Calculated properties

Within LAK, Ti2GeO6 [C2, #5] is found to have a calculated E_gap of 4.45 eV.

the W2MoSi6(100) surface [Fmmm, #69] (9.1 Å thick layer) was studied in WC, where its calculated E_gap equals 0.00 eV.

Experimentally, bulk RuAs2 (Pnnm) has an optical gap of 0.8 eV (powder, 295 K, approximate, diffuse reflectance). the marcasite-type ruthenium diarsenide(100) surface [Pnnm, #58] (5.4 Å thick layer) was studied in DFT-LDA, where its calculated E_gap equals 0.00 eV.

In experiments on bulk ZrB12 (Fm-3m), the band gap is 0 eV (a metal, no gap). Within DFT (PBE), the (001) face of zirconium dodecaboride (ZrB12) [Fm-3m, #225] (7.4 Å thick layer) is found to have a calculated E_gap of 0.00 eV.

In the lab, WTe2 (Pmn21) shows a band gap of 0.07 eV (nanostructure, 1 layer, micro-focus laser ARPES at 30-40 K). Within HSE06@PBE, a nanosheet of 2H-tungsten telluride [P63/mmc, #194] (2-layer) is found to have a calculated E_gap of 1.43 eV.

The (11-20) surface of InGaMgO4 [R3m] (5.0 Å film) was studied in PBE+D3, where its calculated E_gap equals 1.73 eV.

The (11-20) surface of In3Al2As5 [R3m] (8.4 Å film) was studied in DFT-LDA, where its calculated E_gap equals 1.09 eV.

The (101) face of cobalt distannide (CoSn2) [I4/mcm, #140] (4.1 Å thick layer) was studied in DFT (PBE), where its calculated E_gap equals 0.00 eV.

In the lab, Mo0.5W0.5Se2 (monolayer, P63/mmc) shows an optical gap of 1.63 eV (monolayer, 12 K, photoluminescence). WMoSe4 [Pmmn, #59] was studied in DFT (PBE), where its calculated E_gap equals 0.79 eV.

Experimentally, bulk Si (diamond structure, Fd-3m) has a band gap of 1.11 eV. Within TPSS, the c-elemental silicon(111) surface (15.8 Å film with H-terminated surfaces) is found to have a calculated E_gap of 1.00 eV.

The (010) surface of In2GaAl2As5 [Cm] (6.2 Å film) was studied in HSE06@PBE, where its calculated E_gap equals 0.91 eV.

When bulk AgO (P21/c) is measured, the band gap is 1.0 eV (lower end of a quoted experimental range). Within DFT (PBEsol), the (001) face of silver monoxide (AgO) [I41/a, #88] (6.9 Å thick layer) is found to have a calculated E_gap of 0.00 eV.

Experimentally, bulk In2O3 (cubic, Ia-3) has a band gap of 2.8 eV (direct). Within DFT (PBEsol), the (100) face of indium sesquioxide (In2O3) [C2/m, #12] (5.8 Å thick layer) is found to have a calculated E_gap of 0.79 eV.

Within rev-vdW-DF2, SnCuO2 [Cm, #8] is found to have a calculated E_gap of 0.00 eV.

Within DFT-LDA, yttrium zirconate (Y2Zr2O7) [Fd-3m, #227] is found to have a calculated E_gap of 2.76 eV.

In the lab, TlCl (Pm-3m) shows a band gap of 3.22 eV (indirect). Within PW91, rock-salt thallous chloride [Fm-3m, #225] is found to have a calculated E_gap of 2.49 eV.